Computed values

alpha-lithium oxide by PET-MAD-S 1.6 (machine-learned potential) => lowest zone-center optical phonon frequency (negative if imaginary) 466.1 cm-1
MoGeSi (space group No. 62), +1.2% equibiaxial strain in (001) by PET-MAD-S 1.6 (machine-learned potential) => V/N 15.1 A^3/atom
TiWC (space group P3m1) by DFT (PBEsol) (remark: without LO-TO splitting) => highest phonon wavenumber at q = 0 (without LO–TO splitting) 689 cm-1
rock-salt barium sulfide (space group No. 225) by DFT (r2SCAN) (remark: without LO-TO splitting) => highest phonon wavenumber at q = 0 (without LO–TO splitting) 148 cm-1; vs experiment: highest zone-centre phonon 150 cm⁻¹ (infrared reflection TO mode)
ReMo₂WS₈ (space group No. 25), +2% [100] uniaxial strain by revPBE => density of electronic states g(E) within roughly 0.4 eV on either side of the Fermi level 0.263 states/eV per atom
Pt (space group Fm-3m), at 8 GPa by DFT (PBEsol) => density of electronic states g(E) within roughly 0.2 eV on either side of the Fermi level 1.715 states/eV per atom, Fermi velocity averaged over the Fermi surface 4.486 10⁵ m/s
Ni₄PtCoMn₂ (space group No. 25) by PET-OMat-S (machine-learned potential) => Voigt–Reuss–Hill shear modulus 89.08 GPa, Hill-averaged Young's modulus 226.0 GPa, Poisson's ratio from the Hill-averaged bulk and shear moduli 0.269, isotropic aggregate V_P 5.194 km s⁻¹, v_t (polycrystal) 2.921 km s⁻¹, elastic Debye temperature θ_D 423.8 K
GaFe₃C (space group No. 221), magnetic moments reversed on every other (111) plane by DFT (PBE) => net magnetization 0.00 Bohr magnetons per atom
La2C3 (space group I-43d) by LAK => density of electronic states g(E) within roughly 0.4 eV on either side of the Fermi level 0.588 states/eV per atom
TiMoCo3Al3 (space group R-3m) by SCAN => net magnetization 0.60 Bohr magnetons per atom
MnTiSr₂O₆ (space group No. 123), +0.8% equibiaxial strain in (001) by SCAN (remark: not the ground state) => net magnetization 0.30 Bohr magnetons per atom
ordered CdSe₀.₅Te₀.₅ (space group No. 160), -2% equibiaxial strain in (0001) by revPBE+D3(BJ) => lowest zone-center optical phonon frequency (negative if imaginary) 20.29 cm-1
ordered Hf₀.₂₅Ti₀.₇₅O₂ (space group No. 8), -0.75% equibiaxial strain in (001) by DFT (PBE) => longest Ti bond length in the first coordination shell 1.997 Å, (001) out-of-plane strain 0.915 %
MgBrI (space group P3m1) by HSE06@PBE => calculated minimum direct band gap 4.184 eV
Mg2SSe (space group P3m1) by DFT (LDA) => C33 69.22 GPa, C44 15.38 GPa, Poisson's ratio from the Hill-averaged bulk and shear moduli 0.368, isotropic aggregate V_P 5.217 km s⁻¹, v_t (polycrystal) 2.385 km s⁻¹, elastic Debye temperature θ_D 277.1 K
2H-silicon carbide (space group No. 186), starting from the wurtzite structure by r2SCAN+D3(BJ) (remark: doubtful: it includes the strain energy of another functional's geometry) => formation energy -0.38 eV/atom; vs experiment: SiC (cubic, beta, F-43m): formation enthalpy -0.338 eV/atom (298.15 K)
Cu₂AgNi (space group No. 119), -2.4% [110] uniaxial strain by PET-MAD-S 1.6 (machine-learned potential) => E(ε) − E(0) 3.723 meV/atom, uniaxial tensile stress (negative in compression) -4.076 GPa
ScGe₂SbTe₅ (space group No. 156), pressure: 1 GPa by DFT (LDA) => calculated minimum direct band gap 0.357 eV
cubic lead hafnate (space group No. 221) by revPBE => V/N 14.7 A^3/atom; vs experiment: PbHfO3 (Pbam): volume 13.97 Å³/atom (diffraction)
In₄AuPt (space group No. 166), +2.25% equibiaxial strain in (0001) by DFT (PBE) => density of electronic states g(E) within roughly 0.2 eV on either side of the Fermi level 0.364 states/eV per atom, E(ε) − E(0) 7.039 meV/atom, average in-plane stress (σ_xx + σ_yy)/2 (tensile > 0) 2.123 GPa
MoTiS₄ (space group No. 187) by PBE+D3(BJ) => V/N 17.7 A^3/atom
cubic BTO (space group No. 221) by DFT (PBE) => V/N 13.1 A^3/atom; vs experiment: volume 12.86 Å³/atom (diffraction)
GeSi₂O₆ (space group No. 21), -1.5% [001] uniaxial strain by DFT (LDA) => E(ε) − E(0) 0.802 meV/atom, uniaxial tensile stress (negative in compression) -1.112 GPa
titanium (space group No. 225) by AM05 => V/N 16.7 A^3/atom; vs experiment: Ti (P63/mmc): volume 17.66 Å³/atom (diffraction)